Computed values

Compound; Space group; Case; Functional; Calculated direct band gap [eV]; lab value
orthorhombic plumbous oxide; Pmn21; -0.75% biaxial strain in the (010) plane; r2SCAN+rVV10; 2.236; unstrained PbO (P4/nmm): smallest direct gap = 2.84 eV (300 K, optical absorption)